Simulation summary

At the r²SCAN level, Nb8Tl (Fmmm) (remark: without LO-TO splitting) shows a maximum zone-center phonon frequency (no LO-TO splitting) of 225 cm^-1. At the LAK level, MnNi3S4 (P-43m) shows a near-Fermi-level density of states (DOS, window half-width ≈ 0.2 eV) of 0.548 states/eV per atom. According to GGA-PBEsol, ScZrV2Bi2 (I4mm) has an elastic modulus C33 of 188.6 GPa, an elastic modulus C44 of 25.59 GPa, a ν_VRH of 0.337, a longitudinal wave velocity of the polycrystalline aggregate of 4.155 km s⁻¹, a transverse acoustic velocity v_T in polycrystalline form of 2.062 km s⁻¹ and a θ_D from the mean sound velocity of 253.0 K. At the DFT-LDA level, rock-salt CaO (Fm-3m) (P = 4 GPa) (remark: without LO-TO splitting) shows a maximum zone-center phonon frequency (no LO-TO splitting) of 312 cm^-1. Experimentally, CaO (Fm-3m) at ambient pressure has a highest zone-centre phonon of 295 cm⁻¹ (infrared dielectric response). According to GGA-PBEsol, Sr4As2ClBr (P2/m) has a transverse acoustic velocity v_T in polycrystalline form of 2.130 km s⁻¹ and a θ_D from the mean sound velocity of 223.9 K. According to rigid-ion Morse (force field), geikielite (MgTiO3) (biaxially strained by +3% in the (11-20) plane, cell otherwise fixed) has a strain energy E_s of 20.13 meV atom⁻¹ and an avg. in-plane stress (+ = tension) of 9.349 GPa. At the r²SCAN level, Sc4As3S (Cmmm) (biaxial ε_∥ = +2%, (001) plane) shows an a of 7.812 Å, a lattice parameter b of 11.04 Å, a c of 3.784 Å, a mass per unit volume of 4.444 g/cm3, an avg. NN distance r_NN of 2.719 Å and a shortest bond length from Sc to its first coordination sphere of 2.716 Å. According to RS-DDH, Li5HF4 (R-3m) (biaxial ε_∥ = +3%, (0001) plane) has a calculated band-gap energy of 8.64 eV. At the GGA-PBEsol level, SrPbF6 (R-3) shows a ΔH_f of -2.69 eV/atom. At the GGA-PBEsol level, Au2HgGeTe4 (I-42m) (uniaxial strain ε = -0.5% along [100]) shows a volume per atom of 31.0 A^3/atom. According to HSEsol, KHS (P21/m) has a calculated direct gap E_g,dir of 4.372 eV. According to GGA-PBEsol, ordered CaAs0.25P2.75 (P1) (biaxial ε_∥ = -1%, (100) plane) has a volume per atom of 20.8 A^3/atom. According to r²SCAN+SOC, BaLaPt4 (F-43m) has a calculated band-gap energy of 0.00 eV. At the rVV10 level, WTa2S2Se4 (Cm) shows a bulk elastic modulus of 51 GPa. At the DFT-LDA level, Sr4Au4In3Ag (P1) (remark: doubtful: it includes the strain energy of another functional's geometry) shows a mixing energy relative to SrAuAg and SrAuIn in the C2/m structure of 8.430 meV atom⁻¹. At the MS-B86bl level, Ba2ZrMnO6 (Fm-3m) (remark: not the ground state) shows a net magnetic moment μ of 0.30 μB/atom. At the PET-OMat-S (machine-learned potential) level, Pb4Ir2Pt2C3N (Fmmm) shows a volume per atom of 19.6 A^3/atom. According to GGA-PBEsol, SrZnOTe (P63mc) (biaxial ε_∥ = -0.75%, (10-10) plane) has a strain energy E_s of 0.708 meV atom⁻¹ and an avg. in-plane stress (+ = tension) of -0.670 GPa. According to GFN1-xTB (tight binding), ordered In0.5Al0.5P (P3m1) (P = 4 GPa) (remark: without LO-TO splitting) has a maximum zone-center phonon frequency (no LO-TO splitting) of 406 cm^-1. According to SCAN+rVV10, ordered LiBa0.5Ca0.5Sb0.25As0.75 (Cm) (remark: doubtful: it includes the strain energy of another functional's geometry) has a ΔH_f of -1.14 eV/atom. At the GGA-PBEsol level, Nb3AuN (Pm-3m) shows a volume per atom of 14.9 A^3/atom. According to GGA-PBEsol, ordered Mg0.2Zn0.8Se0.6Te0.4 (Cm) has a conduction-band effective mass of 0.10 m₀. At the GGA-PBEsol level, La2LiZnSi2 (P-6m2) (on the lattice of La2CuZnSi2) shows an intrinsic resistivity at 300 K of 125.5 micro-ohm cm. At the HSE level, Sr2IrRuFe2Sn4 (C222) shows a near-Fermi-level density of states (DOS, window half-width ≈ 0.2 eV) of 0.318 states/eV per atom, a degree of spin polarisation around E_F of 35.85 % and a largest atomic spin magnetic moment of 3.296 μ_B. According to rVV10, ordered ZrS0.5Se1.25Te0.25 (P3m1) (remark: without LO-TO splitting) has a maximum zone-center phonon frequency (no LO-TO splitting) of 293 cm^-1. According to mBJ, RbMgSb (P4/nmm) (remark: doubtful) has a hole effective mass m_h* harmonically averaged over directions of 0.630 m₀. According to HSE, h-MgO (biaxially strained by +1.5% in the (11-20) plane, cell otherwise fixed) has a calculated band-gap energy of 4.86 eV. Measurements on unstrained MgO (magnesia, Fm-3m) find a band gap of 7.8 eV. At the MS-B86bl level, HfSi2C3 (Pmm2) shows a hole effective mass m_h* harmonically averaged over directions of 1.208 m₀. According to HSE, ZrGaCd2 (I4/mmm) has a calculated band-gap energy of 0.00 eV. According to PBEsol+DMFT, WNi2Au (P4/mmm) has a largest persistent d-electron local moment in the paramagnet of 0.054 μ_B, a largest instantaneous d-shell moment m_inst of 1.034 μ_B and a quasiparticle mass renormalisation of 1.253. According to PET-OMat-S+D3(BJ) (machine-learned potential), NaCaBi (F-43m) has a longitudinal wave velocity of the polycrystalline aggregate of 3.150 km s⁻¹, a transverse acoustic velocity v_T in polycrystalline form of 1.787 km s⁻¹ and a θ_D from the mean sound velocity of 182.9 K. According to PET-OMat-S (machine-learned potential), La2VNiO6 (R-3) (remark: not the ground state) has a volume per atom of 12.2 A^3/atom.